RbLiBr2 (Cmcm): calculated and measured properties

Volume. Calculations give 30.65 Å³/atom with r2SCAN+rVV10, 30.35 Å³/atom with the RPA on the volume (on r2SCAN's orbitals) and 31.65 Å³/atom with r2SCAN. Measurements give 31.56 Å³/atom (diffraction).